First-principles data

W2MoO9 (Cmmm), +1.6% biaxial strain in the (001) plane | DFT-PBEsol | mean atomic volume: 15.5 Å^3/atom
beta-quartz GeO2, at 3 GPa | rigid-ion Morse (force field) | mean atomic volume: 16.7 Å^3/atom [measured: GeO2 (P42/mnm) at ambient pressure: volume 9.26 Å³/atom (diffraction)]
Zn2CdO3 (Cm) | DFT-PBEsol | mean atomic volume: 13.2 Å^3/atom
ordered Pt3In0.5Al0.5 (P4/mmm), at 1.5 GPa | DFT-PBEsol | mean atomic volume: 15.1 Å^3/atom
NbBiBa2O6 (P4/mmm) | MACE-MPA-0 (machine-learned potential) | mean atomic volume: 16.4 Å^3/atom
PdK2Cl4 (P4/mmm), +1.5% biaxial strain in the (001) plane | DFT-r2SCAN | mean atomic volume: 29.7 Å^3/atom [measured: unstrained PdK2Cl4 (P4/mmm): volume 28.77 Å³/atom (diffraction)]
BiNbK2O6 (R3) | MACE-MPA-0 (machine-learned potential) | mean atomic volume: 16.9 Å^3/atom
trigonal Se, +3% biaxial strain in the (0001) plane | DFT (LDA) (remark: doubtful: it relaxed to a cell whose proportions differ from the given one's by over 8%) | mean atomic volume: 23.9 Å^3/atom [measured: unstrained Se (P3221): volume 27.10 Å³/atom (diffraction)]
rutile-type FeF2 | DFT-PBE (remark: doubtful: it relaxed to a cell whose proportions differ from the given one's by over 8%) | mean atomic volume: 12.6 Å^3/atom [measured: volume 12.17 Å³/atom (diffraction)]
MgF2 (Imma), started as C2/m | PET-MAD-S 1.6 (machine-learned potential) | mean atomic volume: 18.0 Å^3/atom [measured: MgF2 (P42/mnm): volume 10.88 Å³/atom (diffraction)]
AgTmGe (P-62m), -3% biaxial strain in the (0001) plane | MACE-MPA-0 (machine-learned potential) | mean atomic volume: 19.6 Å^3/atom
high-temperature clinoenstatite (MgSiO3) (C2/c), +1.5% biaxial strain in the (001) plane | rigid-ion Morse (force field) | mean atomic volume: 11.3 Å^3/atom [measured: unstrained MgSiO3 (Pbca): volume 10.42 Å³/atom (diffraction)]